Calculations on orthorhombic K₂PtSeS (space group Pmmm) (1/1 SL) with DFT-LDA yield a CBM effective mass of 0.55 m_e.
With HSE06@PBE, we obtain for a nanosheet of Bi₂Te₃ (bismuth(III) telluride) a conduction band minimum below the vacuum level of 4.09 eV.
With PET-OMat-S (machine-learned potential), we obtain for trigonal NiCuIn (space group P3m1) a c44 of 43.19 GPa and a maximum zone-centre vibrational frequency of the computational cell of 228.5 cm⁻¹.
With PET-OMat-S+D3(BJ) (machine-learned potential), we obtain for orthorhombic FeSeS (space group P2₁2₁2) (2/2 SL) an incompressibility of 151 GPa.
With vdW-DF2, we obtain for a nanosheet of TiS₂ (titanium(IV) sulfide) (2L, θ = 180°, S atop Ti) a bilayer binding energy of 0.335 J m-2.
Calculations on a nanosheet of Ge₂SbScSe₅ (bilayer, 0° twist, Se atop Se) with rev-vdW-DF2 (remark: doubtful) yield an electron work function of 4.28 eV.
With GGA-PBEsol, we obtain for Mg2TeSe (space group P4/nmm) (2 + 2 superlattice) an E_form of -1.06 eV per atom.
With GGA-PBE, we obtain for trigonal ordered Sc₀.₅In₀.₅N (space group P3m1) (1/1 SL) (remark: doubtful) an orientationally averaged effective hole mass (harmonic average) of 0.575 m_e.
With GGA-PBEsol, we obtain for rhombohedral B₂PSb (space group R3m) an E_form of 0.12 eV per atom.
Calculations on tetragonal Sc₂CdHgIn₂C₄ (space group P4̄m2) (2/2 SL) with GGA-PBE yield a mass density of 6.445 g/cm³, a mean distance to the closest neighbouring atom of 2.412 angstrom, a lattice parameter a of 3.941 angstrom, a lattice parameter c of 22.58 angstrom, an average distance d_avg from Cd to the 10 nearest atoms of 2.664 angstrom and an average distance d_avg from Hg to the 10 nearest atoms of 2.680 angstrom.
Calculations on hexagonal TaNb₅C₃N₃ (space group P6̄2m) (2/2 SL) with rSCAN (remark: doubtful: it includes the strain energy of another functional's geometry) yield an E_form of -1.00 eV per atom.
Calculations on rhombohedral Hg₂Zn₂TeSSe₂ (space group R3m) (1/1 SL) with Stillinger-Weber (force field) yield a c44 of 22.25 GPa.
Calculations on a nanosheet of CoTe₂ (cobalt ditelluride) (bilayer, 0° twist, Te atop Te) with GGA-PBEsol yield a DOS within ~0.2 eV of E_F of 0.731 states/eV per atom.
With r²SCAN+D3(BJ), we obtain for trigonal ordered SnS₁.₅Se₀.₅ (space group P3m1) (remark: doubtful: it includes the strain energy of another functional's geometry) an E_form of -0.53 eV per atom.
Calculations on a nanosheet of Sb₂SeTe₂ (bilayer, one layer rotated by 180°, Se over deeper-lying Te) with GGA-PBEsol (remark: doubtful) yield a conduction band minimum below the vacuum level of 4.13 eV.
With PET-OMat-S (machine-learned potential), we obtain for orthorhombic Co₂NiPtSi₄ (space group Pmm2) (1/1 SL) an E_form of -0.46 eV per atom.
Calculations on trigonal Ag₃Au₃InSn (space group P3m1) (2/2 SL) with GGA-PBEsol yield an E_form of -0.09 eV per atom.
Calculations on tetragonal SrNaInHg (space group P4/nmm) (1/1 SL) with r²SCAN yield an E_form of -0.36 eV per atom.
With HSE, we obtain for a nanosheet of MoSeTe a computed lowest direct band-gap energy E_dir of 1.923 eV.
With GGA-PBEsol, we obtain for hexagonal Co₃Ag (space group P6₃/mmc) a computed energy gap of 0.00 eV.
Calculations on a nanosheet of SnS₂ (tin(IV) sulfide) with LDA (VWN) yield a computed lowest direct band-gap energy E_dir of 1.661 eV.
Calculations on hexagonal MgVP₂ (space group P6₃/mmc) with GGA-PBE yield a magnetization M of 0.18 μB per atom.
Calculations on a sheet of InGaTe2 with PBE+D4 (remark: doubtful) yield a conduction band minimum below the vacuum level of 3.89 eV.
Calculations on 4H-ZnS (space group P63mc) with DFT-LDA yield an atomic volume of 18.7 Å³ per atom. In the lab, it shows a volume of 19.81 Å³/atom (4-layer polytype, diffraction).